Calculated properties

Compound & Symmetry & Case & Method & Remark & Result & experiment \\
\hline
ZnHg$_{2}$STe$_{2}$ & Imm2 & Vac$_{\mathrm{Zn}}^{0}$ defect, 30-site supercell, all Δμ = 0 relative to the elemental phases & PET-OMat-S (machine-learned potential) & - & formation energy 1.79 eV & - \\
Si$_{3}$CGe$_{2}$ & P3m1 & (11$\bar{2}$0)-oriented surface, 5.5-Å-thick slab & AM05 & - & vacuum work function 4.65 eV & - \\
AlGa$_{3}$As$_{3}$Sb & Pm & Vac$_{\mathrm{Al}}^{0}$ defect, supercell of 32 atoms & DFT-PBEsol & - & mean radial shift ⟨Δr⟩ of the defect's first neighbours (negative if inward) -0.307 Å; displacement d$_{max}$ of the most displaced host atom 0.709 Å & - \\
Ta2AsP & Imm2 & Si substituting for P, 1 in 9 & DFT-PBE & - & unit cell dimension a 3.394 Å; cell length b 3.418 Å; unit-cell edge length c 11.57 Å; average distance from the dopant site to its 6 nearest neighbors 2.587 Å; change in average atomic volume 0.330 % & - \\
InSn & P4/mmm & - & DFT-PBE & - & average DOS within approximately ±0.2 eV of the Fermi level 0.502 states/eV per atom; ⟨v$_{F}$⟩ 10.85 10⁵ m/s & - \\
SnSi$_{3}$C$_{4}$ & P$\bar{4}$3m & - & DFT-PBE & - & electron band mass 0.56 m0 & - \\
Al$_{4}$NiRu & R$\bar{3}$m & - & PET-OMat-S (machine-learned potential) & - & V/N 16.1 Å³ per atom & - \\
VMoSTe$_{3}$ & P3m1 & Va$_{\mathrm{Mo}}^{0}$ defect, 24-site supercell, all Δμ = 0 relative to the elemental phases & PET-OMat-S (machine-learned potential) & doubtful: it includes the strain energy of another functional's geometry & formation energy 2.63 eV & - \\
InAl3 & P63/mmc & - & DFT (r2SCAN) & doubtful: it includes the strain energy of another functional's geometry & enthalpy of formation 0.20 eV atom⁻¹ & - \\
SnGeSSe & R3m & (11$\bar{2}$0)-oriented surface, 4.0-Å-thick slab & HSE06@PBE & - & calculated band gap 1.68 eV & - \\
AlBNP & P3m1 & (11-20) surface, 6.3 Å film & PET-OMat-S (machine-learned potential) & - & specific surface energy 1.23 J/m² & - \\
SnWO4 & I41md & (110) surface, 9.5 Å film & DFT (r2SCAN) & doubtful: the cells may differ in a second way, such as a distortion that only some of them made, so their differences needn't come from the stated change & ionization energy 6.30 eV & - \\
Li3Cl2I & I4/mmm & (100) surface, 5.8 Å film & PET-OMAD-S (machine-learned potential) & doubtful: the cell's symmetry or starting geometry may have kept it from a lower structure & specific surface energy 0.27 J/m² & - \\
AlGaP$_{2}$ & P$\bar{4}$m2 & Cd$_{\mathrm{Ga}}$ defect, 1 out of 8 & MACE-MPA-0 (machine-learned potential) & - & energy of substitution 0.73 eV & - \\
IrTiO$_{4}$ & - & thin (100)-oriented layer, ~10 Å thick ({110} of the parent tetragonal lattice), outermost O replaced by S & DFT-PBE & - & vacuum work function 6.16 eV & - \\
SnSiGe$_{2}$ & Pm & - & DFT (r2SCAN) & - & unit cell dimension a 7.154 Å; cell length b 4.129 Å; unit-cell edge length c 10.12 Å & - \\
In2S3 & R-3c & - & PET-MAD-S 1.6+D3(BJ) (machine-learned potential) & - & V/N 21.9 Å³ per atom & volume 21.83 Å³/atom (diffraction) \\
Ru$_{3}$NbTa$_{2}$ & P4/mmm & (110)-oriented surface, 8.7-Å-thick slab & PW91 & - & average DOS within approximately ±0.2 eV of the Fermi level 0.645 states/eV per atom & - \\
CaPbB4C4 & I422, no. 97 & - & SevenNet-0 (machine-learned potential) & - & V/N 11.6 Å³ per atom & - \\
Cd$_{4}$Te$_{3}$S & P$\bar{4}$3m & - & Stillinger-Weber (force field) & - & ΔE$_{mix}$ vs. F$\bar{4}$3m CdS and F$\bar{4}$3m CdTe 23.63 meV atom⁻¹ & - \\
Ga$_{2}$SeS & P3m1 & two-dimensional (2D) nanosheet, layer number N = 1 & HSE06@PBE & doubtful & ionization energy 6.68 eV & - \\
NbMoS3 & P21/m & - & DFT (r2SCAN) & - & enthalpy of formation -1.07 eV atom⁻¹ & - \\
LuYLa$_{2}$O$_{6}$ & P3m1 & (11$\bar{2}$0)-oriented surface, 7.5-Å-thick slab & DFT-PBEsol & - & specific surface energy 1.13 J/m² & - \\
TiZrSe$_{4}$ & P2/m & - & vdW-DF-C09 & doubtful: it includes the strain energy of another functional's geometry & enthalpy of formation -1.30 eV atom⁻¹ & - \\